Computed values

PBE+D3(BJ) predicts that Ag2Bi3 in P-3m1 has a volume of 27 Å^3/atom. PET-MAD-S 1.6 (machine-learned potential) gives Pb4AuPd in No. 97 (-2.4% biaxial strain in the (001) plane) a strain energy per atom of 5.782 meV/atom and an average in-plane stress (tensile positive) of -1.572 GPa. MACE-MPA-0 (machine-learned potential) gives Zr2CaPbO6 in No. 123 a volume of 15 Å^3/atom. PW91 predicts that a nanosheet of VZrSe2Te2 (+2.4% biaxial strain in its plane) (remark: doubtful) has a work function of 5.0 eV. RPBE predicts that zinc-blende ZnTe has a volume of 31 Å^3/atom. In experiments on it, the volume is 28.08 Å³/atom (diffraction). PET-OMat-S (machine-learned potential) gives Ga3InSb4 in R3m a lowest zone-centre optic mode frequency (negative when imaginary) of 29.17 cm⁻¹. DFT (PBE) gives Al2PSb in R3m (-3% uniaxial strain along [0001], other dimensions held) a theoretical E_gap of 0.4 eV. PET-OMat-S (machine-learned potential) predicts that Pt3NiSi4 in Pm (+3% biaxial strain in the (001) plane) has a strain energy per atom of 19.13 meV/atom and an average in-plane stress (tensile positive) of 6.600 GPa. LDA (VWN) predicts that LaYP2 in P4/mmm has a density of states within about 0.2 eV of the Fermi energy of 0.099 states/eV per atom. rev-vdW-DF2 predicts that GeBiSbS4 in R3m (+2% biaxial strain in the (0001) plane) has a theoretical minimum direct band gap of 0.284 eV. DFT (LDA) gives Zn3CrAs2Cl2 in No. 35 (+6.75% shear strain between [010] and [001]) a density of states within about 0.2 eV of the Fermi energy of 0.257 states/eV per atom, a degree of spin polarisation around E_F of 76.00 % and a largest local spin magnetic moment μ_spin of 3.523 Bohr magnetons. PET-OMAD-S (machine-learned potential) gives Ca2VN3 in C2/c (+2.25% biaxial strain in the (001) plane) a volume of 14 Å^3/atom. Experimentally, unstrained Ca2VN3 (C2/c) has a volume of 14.09 Å³/atom (293 K, diffraction). DFT (PBE) predicts that TiNbSiGe in No. 47 has a crystallographic density D_x of 6.276 g/cc, a mean nearest-neighbor separation of 2.607 angstrom, a lattice constant a of 3.618 angstrom, a b of 4.655 angstrom, a c-axis lattice parameter of 7.587 angstrom and an average nearest-neighbor distance at the 12-coordinate Nb site of 2.858 angstrom. PET-OMat-S (machine-learned potential) gives MnP-type FeP in No. 62 (+2% biaxial strain in the (001) plane, other dimensions held) (remark: not the ground state) a strain energy per atom of 12.42 meV/atom and an average in-plane stress (tensile positive) of 8.268 GPa. DFT (PBE) predicts that 10H-SiC in No. 156 (+2% uniaxial strain along [1-100]) has a theoretical E_gap of 1.9 eV. As measured, unstrained SiC (hexagonal, P63mc) has a band gap of 3.26 eV. DFT (r2SCAN) gives Pb2ZrHfO6 in R3m a harmonic mean of the directional hole effective masses of 0.897 m_0.